DFT-PBE run on tetragonal barium aluminum tantalate in P4/mmm, at the lattice parameters of Ba2TiTaO6 finished: calculated minimum direct band gap = 1.434 eV
HSE06@PBE run on PbSb2O6-type SrSb2O6 in P-31m finished: calculated bandgap energy = 4.70 eV [observed: band gap = 5.0 eV (powder, optical)]
MACE-MPA-0 (machine-learned potential) run on monoclinic SbGaNP in Pm, -0.75% [001] uniaxial strain finished: average volume per atom = 18.8 Å³/atom
DFT (r2SCAN) run on NaNbO3 in R3m (remark: doubtful) finished: ⟨dNN⟩ = 2.016 Å
DFT-PBEsol run on tetragonal Mg2SnPBr3 in P4/mmm finished: formation enthalpy = -0.91 eV atom⁻¹
DFT-PBE run on orthorhombic Ti3MnNi2Ge3 in Amm2 finished: magnetization M = 0.13 μ_B/atom
DFT-PBE run on hexagonal cadmium(II) selenide, +2.4% isotropic strain within the (0001) plane finished: lowest zone-centre optic mode frequency (negative when imaginary) = 37.39 cm-1
DFT (LDA) run on tetragonal SrNiSnH in P4/nmm finished: formation enthalpy = -0.52 eV atom⁻¹
HSEsol run on orthorhombic ordered Nb0.5Ta0.5N in Pmm2 finished: calculated bandgap energy = 0.00 eV
DFT (LDA) run on orthorhombic germanium(II) sulfide, -1% [001] uniaxial strain finished: average volume per atom = 18.8 Å³/atom [observed: unstrained GeS (Pnma): volume = 20.54 Å³/atom (diffraction)]
DFT-PBE run on tetragonal MgCu3S4 in P4mm, under 4 GPa finished: a-axis lattice constant = 6.292 Å, cell parameter along the c axis = 3.494 Å, mass density = 4.120 g/cm3, ⟨dNN⟩ = 2.333 Å, distance from sulfur to the closest atom in its first coordination shell = 2.278 Å, largest S–ligand distance in the first coordination shell = 2.295 Å
DFT-PBEsol run on orthorhombic Co3PdB2 in Fmm2, -1.5% [001] uniaxial strain finished: magnetization M = 0.46 μ_B/atom
PBE+D3(BJ) run on Sb2Se3 in Pnma (remark: doubtful) finished: effective mass of electrons = 0.17 m₀ [observed: electron mass = 2.2 m_e]
PBE+U run on orthorhombic BaNi2Nb2O9 in Cmc21 finished: largest local spin magnetic moment μ_spin = 1.560 μ_B
DFT-PBEsol run on orthorhombic HfWCo in Fmmm finished: average volume per atom = 15.1 Å³/atom
GFN1-xTB (tight binding) run on NaAg3Cl4 in P-43m finished: compression modulus = 30 GPa